Computed values

hexagonal La<sub>5</sub>NiPb<sub>3</sub> (space group P6<sub>3</sub>/mcm) by GGA-PBE => magnetic moment 0.00 μ_B/atom
orthorhombic V<sub>2</sub>TaNbO<sub>8</sub> (space group Imm2), FM ordering by RPBE => magnetic moment 0.33 μ_B/atom
cubic MnPt<sub>2</sub>Al (space group Fm-3m) by GGA-PBEsol => magnetic moment 1.03 μ_B/atom
cubic TiV<sub>2</sub> (space group Fd-3m), in the unit cell of HfV<sub>2</sub> by r²SCAN => magnetic moment 0.55 μ_B/atom
orthorhombic Pd<sub>3</sub>Co<sub>3</sub>Si<sub>2</sub> (space group Pmmm) by BLYP => magnetic moment 0.41 μ_B/atom
rhombohedral NiAg (space group R-3m) by GGA-PBE (remark: doubtful) => magnetic moment 0.18 μ_B/atom
hexagonal CsVBr<sub>3</sub> (space group P6<sub>3</sub>/mmc) by GGA-PBEsol (remark: not the ground state) => magnetic moment 0.60 μ_B/atom
NiTa2O6 (space group P-1), +1% biaxial strain in the (001) plane by GGA-PBEsol => magnetic moment 0.22 μ_B/atom
trigonal TaMo<sub>3</sub>S<sub>5</sub>Se<sub>3</sub> (space group P3m1), biaxially strained by +3% in the (0001) plane, cell otherwise fixed by LDA => magnetic moment 0.00 μ_B/atom
trigonal V<sub>2</sub>Mo<sub>4</sub>InO<sub>17</sub> (space group P-3m1) by PBE+U => magnetic moment 0.04 μ_B/atom
Fe2AsCl, sheet, -1.6% uniaxial strain along a shortest lattice vector by GGA-PBEsol => magnetic moment 1.19 μ_B/atom
tetragonal CeRuSi (space group P4/nmm) by GGA-PBEsol => magnetic moment 0.11 μ_B/atom
KCr2Mn6O16 (space group P-1) by r²SCAN => magnetic moment 0.92 μ_B/atom
MnCoB2 (space group I-4m2) by LDA => magnetic moment 0.34 μ_B/atom; vs experimental value: Co0.5Mn0.5B (alloy, Pnma): saturation moment per atom 0.4245 μB (VSM)
Sr2IrNiO6 (space group I4/m) by revTPSS => magnetic moment 0.50 μ_B/atom
monoclinic Li<sub>2</sub>NiTiS<sub>4</sub> (space group P2/m), ε = +2% along [001], all other strain components zero by GGA-PBEsol => magnetic moment 0.04 μ_B/atom